When cubic RbKBr<sub>2</sub> in Fm-3m is calculated with DFT (PBEsol), the calculated band-gap energy is 3.98 eV.
We ran DFT (PBEsol) on rhombohedral Ga<sub>3</sub>B<sub>2</sub>P<sub>3</sub>Sb<sub>2</sub> in R3m and found that its calculated band-gap energy is 0.00 eV.
We ran HSE06+D3(BJ) on rhombohedral TaNTe in R-3m and found that its calculated band-gap energy is 0.00 eV.
When monoclinic Mg<sub>2</sub>ScPd<sub>2</sub> in C2/m (-0.8% uniaxial strain along [001]) is calculated with HISS+SOC (remark: doubtful: it relaxed to a cell whose proportions differ from the given one's by over 8%), the calculated band-gap energy is 0.00 eV.
We ran r2SCAN+rVV10 on RuRhCdSn in F-43m and found that its calculated band-gap energy is 0.00 eV.
We ran HSE06 hybrid DFT on tetragonal ZnTl<sub>2</sub>Cl<sub>2</sub> in I4/mmm and found that its calculated band-gap energy is 2.85 eV.
Experiment gives GeAs (monoclinic layered, C2/m) a band gap of 0.8 eV (single crystal, 77 K, scanning tunnelling spectroscopy). We ran HISS on GeAs in I4mm and found that its calculated band-gap energy is 0.00 eV.
When orthorhombic Ta<sub>2</sub>MoO<sub>8</sub> in Cmm2 is calculated with HSE06 hybrid DFT, the calculated band-gap energy is 2.47 eV.
We ran optB86b-vdW on monoclinic Ba<sub>2</sub>LaZrO<sub>6</sub> in C2/m (-2.4% uniaxial strain along [010], other dimensions held) and found that its calculated band-gap energy is 0.00 eV.
When Sc2AgGa3 in Pmm2 is calculated with BLYP, the calculated band-gap energy is 0.00 eV.
In the lab, Lu2Si2O7 (C2/m) shows an optical gap of 7.15 eV (10 K, exciton peak in synchrotron VUV luminescence excitation). When monoclinic Lu<sub>2</sub>Si<sub>2</sub>O<sub>7</sub> in P2<sub>1</sub>/c is calculated with HSE06 hybrid DFT, the calculated band-gap energy is 6.69 eV.
We ran LDA (VWN) on monoclinic LaAuSe<sub>2</sub> in C2/m (-3% biaxial strain in the (001) plane) and found that its calculated band-gap energy is 0.76 eV.
When trigonal TiV<sub>2</sub>MoN<sub>4</sub> in P3m1 is calculated with HSE06 hybrid DFT, the calculated band-gap energy is 0.00 eV.
We ran HLE17 on rhombohedral InGeSbSe<sub>4</sub> in R3m (+4.5% shear strain between [11-20] and [0001]) and found that its calculated band-gap energy is 0.15 eV.
When rhombohedral Ga<sub>4</sub>AlPAs<sub>4</sub> in R3m (-2.25% biaxial strain in the (0001) plane) is calculated with HSEsol, the calculated band-gap energy is 1.67 eV.
When rhombohedral Ti<sub>2</sub>V<sub>3</sub>Pd in R-3m is calculated with HSE12, the calculated band-gap energy is 0.00 eV.
We ran DD-RSH-CAM on Ca3Zn3BiP2H3 in R3 and found that its calculated band-gap energy is 1.83 eV.
We ran HSE06 hybrid DFT on monoclinic LiC<sub>2</sub>Se<sub>2</sub> in C2/m and found that its calculated band-gap energy is 1.24 eV.
We ran DD-r2SCANH on cubic Mg<sub>6</sub>NPSb<sub>2</sub> in Fm-3m and found that its calculated band-gap energy is 1.39 eV.
We ran HSE06+D3(BJ) on orthorhombic P<sub>2</sub>OS<sub>2</sub> in Cmc2<sub>1</sub> and found that its calculated band-gap energy is 2.12 eV.
In the lab, unstrained SnSe2 (P-3m1) shows a band gap of 1.2 eV (300 K, optical absorption). When CdI2-type SnSe<sub>2</sub> (-1.5% biaxial strain in the (0001) plane) is calculated with evGW0@r2SCAN, the calculated band-gap energy is 1.39 eV.
When Rb2CN2 in C2/m is calculated with DFT-LDA, the calculated band-gap energy is 2.72 eV.
When monoclinic InBiO<sub>4</sub> in P2/c (-1.5% biaxial strain in the (001) plane) is calculated with PBEsol+D3(BJ), the calculated band-gap energy is 0.00 eV.
When tetragonal BeCu<sub>2</sub>Br<sub>4</sub> in I-42m is calculated with HSE06 hybrid DFT, the calculated band-gap energy is 3.54 eV.
We ran PBEsol+SOC on Ti4Mo in I4/m and found that its calculated band-gap energy is 0.00 eV.
We ran r2SCAN meta-GGA on tetragonal Cu<sub>2</sub>GaBS<sub>4</sub> in I-4 (+4.5% uniaxial strain along [100]) and found that its calculated band-gap energy is 2.06 eV.
We ran HSE06 hybrid DFT on MgAs2 in I4122 (+1.8% shear strain between [110] and [001]) and found that its calculated band-gap energy is 1.50 eV.
We ran HSEsol on rhombohedral AlSiTe in R-3m and found that its calculated band-gap energy is 1.40 eV.
When tetragonal BaGa<sub>3</sub>Si in I4mm is calculated with HSE06 hybrid DFT, the calculated band-gap energy is 0.00 eV.
We ran evGW0@r2SCAN on trigonal SnGeSiO<sub>6</sub> in P312 and found that its calculated band-gap energy is 5.08 eV.
Experimentally, unstrained NiS2 (vaesite, Pa-3) has a band gap of 0.3 eV (300 K, approximate value). When NiS2 in Pa-3 (on the lattice of AgS2) is calculated with HSE06 hybrid DFT, the calculated band-gap energy is 1.55 eV.
When CdTiTeO6 in P312 (on the lattice of MgTiTeO6) is calculated with HSE06 hybrid DFT, the calculated band-gap energy is 3.74 eV.